Simulation summary

Calculations on 1T-GeS2 in No. 164 with DD-RSH-CAM yield a calculated smallest direct gap of 2.204 eV. Calculations on FePb in Cmmm with r2SCAN yield a net spin moment of 1.3 Bohr magnetons per atom. With SOGGA11-X, we obtain for CdGaAsS in No. 160 a cell volume per atom of 24 Å³ per atom. Calculations on YSc2InN4 in No. 47 ((010) biaxial strain, ε = +2.25%) with TM yield a strain energy E_s of 13.52 meV/atom and a direction-averaged in-plane stress σ_ip (positive for tension) of 7.590 GPa. Calculations on Sn2SiC in No. 156 (ε_[0001] = +1%, uniaxial) with PET-OMat-S (machine-learned potential) (remark: without LO-TO splitting) yield a highest-frequency Γ mode without LO–TO splitting of 480 cm⁻¹. With SevenNet-l3i5 (machine-learned potential), we obtain for Zr4CuPd3Al4 in P2/m a S-wave velocity of the polycrystalline material of 2.744 km/s and a Θ_D (elastic) of 354.7 K. Calculations on Zn2TiPbO6 in No. 146 with N12 (remark: doubtful) yield a directional harmonic mean hole mass ⟨1/m_h*⟩⁻¹ of 1.938 m0. With HSE06, we obtain for Zn3Al5 in No. 166 (remark: doubtful) a density of states within about 0.2 eV of the Fermi energy of 0.277 states/eV per atom. Calculations on NaIrSSe in No. 160 with MS2 yield a calculated band-gap energy of 1.0 eV. With PBEsol, we obtain for Cu4TiTe4 in I-42m (-0.75% uniaxial strain along [110]) (remark: doubtful) an average high-frequency dielectric constant of 13.76 and a n_∞ (orientational average) of 3.709. Calculations on Ga2SeTe2 in Imm2 (at 8 GPa) with HISS yield a calculated smallest direct gap of 1.737 eV. Experimentally, Ga2SeTe2 (defect zincblende with ordered vacancy planes, F-43m) at ambient pressure has a band gap of 1.22 eV (optical transmission and reflectance). Calculations on ordered BaS0.25Se0.75 in No. 123 (in the Sr4SSe3 lattice) with TM yield a calculated band-gap energy of 1.6 eV. Calculations on Ge3N2 in No. 166 with HSE06 yield a formation energy of 0.6 eV per atom. Calculations on Rb2AsCl5 in No. 107 with r2SCAN yield a calculated band-gap energy of 3.5 eV. With optB88-vdW, we obtain for L12 TiIr3 in Pm-3m a formation energy of -0.7 eV per atom. Calculations on Ba2V2Se2OF2 in I4/mmm (-0.75% uniaxial strain along [100]) with PBEsol+DMFT (remark: not the ground state) yield a maximum long-time d-shell magnetic moment in the paramagnetic phase of 2.906 Bohr magnetons and a max. d-shell μ_inst of 3.010 Bohr magnetons. Calculations on TaNbPt2S6Se2 in No. 8 ((001) biaxial strain, ε = -1.5%) with GFN1-xTB (tight binding) yield a density of states within about 0.4 eV of the Fermi energy of 0.507 states/eV per atom, a strain energy E_s of 2.166 meV/atom and a direction-averaged in-plane stress σ_ip (positive for tension) of -1.495 GPa. With r2SCAN, we obtain for TeSe3O12 in No. 3 (remark: without LO-TO splitting) a highest-frequency Γ mode without LO–TO splitting of 780 cm⁻¹. Calculations on RbSrCO3F in P-6m2 (+2% biaxial strain in the (10-10) plane) with PBEsol (remark: without LO-TO splitting) yield a highest-frequency Γ mode without LO–TO splitting of 1435 cm⁻¹. Calculations on YFeOSe2 in No. 12 with PBEsol yield a cell volume per atom of 16 Å³ per atom. With HSE06+D3(BJ), we obtain for MgZnHgCl6 in No. 8 an incompressibility of 26 GPa. With vdW-DF-cx, we obtain for SrRh2Zn in No. 166 (remark: doubtful: it includes the strain energy of another functional's geometry) a formation energy of -0.2 eV per atom. With PET-OMat-S (machine-learned potential), we obtain for AgGaTe2 in No. 122 ((110) biaxial strain, ε = +1.5%) a lowest zone-center optical phonon frequency (negative if imaginary) of 30.35 cm⁻¹. Calculations on Ga2SbTeSe3 in Cm with LDA yield a density of states within about 0.4 eV of the Fermi energy of 0.372 states/eV per atom.